In2SiGeO7 [Imma]; MACE-MPA-0 (machine-learned potential); volume: 10 Å³/atom
tetragonal germanium(IV) oxide; r2SCAN-L; volume: 9 Å³/atom [experiment: volume = 9.20 Å³/atom (diffraction)]
Hf₂PdCu₃ [P4mm]; r2SCAN meta-GGA; volume: 15 Å³/atom
VMnIrNi [Pmmm]; r2SCAN+rVV10 (remark: doubtful); volume: 13 Å³/atom
SbRh₃ [Pm3̄m]; r2SCAN meta-GGA; volume: 15 Å³/atom
Ca2ZnH3O3F3 [Cm]; SevenNet-0+D3(BJ) (machine-learned potential); volume: 13 Å³/atom
antiperovskite Sc₃AlN; OFR2; volume: 17 Å³/atom
NbAuZn₂ [Cmmm]; r2SCAN+SOC; volume: 16 Å³/atom
ordered PbS₀.₂₅Se₀.₅Te₀.₂₅ [P4/mmm], -1% biaxial strain in the (001) plane; r2SCAN meta-GGA; volume: 30 Å³/atom
ordered In₀.₈Al₀.₂P₀.₈Sb₀.₂ [R3m]; vdW-DF3-opt1; volume: 26 Å³/atom
CaRh₂O₆ [P3̄1m]; HSE06 hybrid DFT (remark: doubtful); volume: 13 Å³/atom
fluorite-type barium dibromide [Fm3̄m]; DFT (PBEsol); volume: 37 Å³/atom [experiment: BaBr2 (Pnma): volume = 33.90 Å³/atom (diffraction)]
WCo₂Ni [P4/mmm]; DFT (PBEsol); volume: 11 Å³/atom
trilithium tantalate [I4̄2m]; PET-OMat-S (machine-learned potential); volume: 12 Å³/atom [experiment: Li3TaO4 (C2/c): volume = 9.43 Å³/atom (293 K, diffraction)]
Cd2BN2Cl [C2/c]; DFT (PBEsol); volume: 17 Å³/atom
AuN2Te [P-1]; BEEF-vdW; volume: 30 Å³/atom
Pb₅C₄Ge [I4̄m2], +1% biaxial strain in the (001) plane; PET-OMat-S (machine-learned potential); volume: 22 Å³/atom
D019 Mg₃Y; r2SCAN meta-GGA; volume: 25 Å³/atom
Heusler Co₂MnGa, +0.8% uniaxial strain along [110]; r2SCAN meta-GGA; volume: 11 Å³/atom
CaPbS₂ [C2/m]; DFT (PBEsol); volume: 24 Å³/atom
SrAgPt2Sn [I-4m2]; GAM; volume: 24 Å³/atom
CaIn₂Zn₂ [Fmmm]; rMS-RPBEl; volume: 23 Å³/atom
anticotunnite dilithium oxide, +2.4% biaxial strain in the (001) plane; r2SCAN meta-GGA; volume: 8 Å³/atom [experiment: unstrained Li2O (Fm-3m): volume = 8.26 Å³/atom (diffraction)]
CoPtSi4 [R-3m]; r2SCAN meta-GGA; volume: 14 Å³/atom